First-principles data

BaSrAg2P2 in P-3m1, No. 164, -2.4% biaxial strain in the (0001) plane; PET-MAD-S 1.6 (machine-learned potential); atomic volume 24.0 A^3/atom
Ba2SrSO6 in Fm-3m, at 3 GPa; PET-MAD-S 1.6 (machine-learned potential); atomic volume 13.3 A^3/atom
Hf2Ni2Sn in Cmmm, No. 65; HSE06; atomic volume 17.2 A^3/atom
CrB (chromium monoboride) in Pnma, No. 62; HSE06; atomic volume 8.1 A^3/atom; vs measured: CrB (Cmcm): volume = 8.55 Å³/atom (diffraction)
wurtzite cadmium(II) sulfide, -1.5% uniaxial strain along [1-100]; LDA; atomic volume 24.0 A^3/atom; vs measured: unstrained CdS (P63mc): volume = 25.12 Å³/atom (diffraction)
ordered BaSn0.5Ge0.5 in Amm2, No. 38; MS2; atomic volume 36.1 A^3/atom
ZnTaN2 in P4/mmm, No. 123; r²SCAN; atomic volume 10.3 A^3/atom
Rb3Na2I5 in Immm; r²SCAN; atomic volume 41.8 A^3/atom
Ga2InNSbAs in Cm, No. 8; HSE06; atomic volume 21.6 A^3/atom
K5H4F in C2/m, No. 12; PBEsol; atomic volume 21.1 A^3/atom
Ti4PbGe in P-6m2, No. 187; r²SCAN; atomic volume 17.3 A^3/atom
Be2CdHgSe4 in I-4; r²SCAN; atomic volume 22.3 A^3/atom
ordered Mg0.5Hg0.5Te in P3m1, No. 156, at 2 GPa; PET-MAD-S 1.6 (machine-learned potential); atomic volume 33.1 A^3/atom
Hf3Rh6Zn2Ga in Immm; HSE12; atomic volume 15.1 A^3/atom
Al3GaC2O2 in Fmm2, No. 42, -0.8% uniaxial strain along [010]; PBEsol; atomic volume 11.4 A^3/atom
HfSnO4 in Cmmm, -4.5% biaxial strain in the (001) plane; r²SCAN; atomic volume 11.6 A^3/atom